compound; symmetry; system; theory; result; experiment
trigonal magnesium antimonide; -; +1.5% [0001] uniaxial strain; PET-OMat-S (machine-learned potential); volume 26.8 Å³ per atom; unstrained Mg3Sb2 (P-3m1): volume 26.18 Å³/atom (diffraction)
PdCu4Sb; F-43m; +3.38% shear, axes [001] and [110]; r²SCAN; "average nearest-neighbor distance 2.554 Å; shortest Sb–neighbor distance in the first coordination shell 2.838 Å; d_max from Sb to its first coordination shell 3.060 Å"; -
ScTaP2; R-3m; -; HSE06; "density of states N(E) averaged over approximately EF ± 0.2 eV 0.298 states/eV per atom; average vF 6.233 10⁵ m/s"; -
Sc2CuAgSn2S6; Cm; -1% [100] uniaxial strain; r²SCAN; "strain energy 0.308 meV per atom; uniaxial stress σ (positive in tension) -0.463 GPa"; -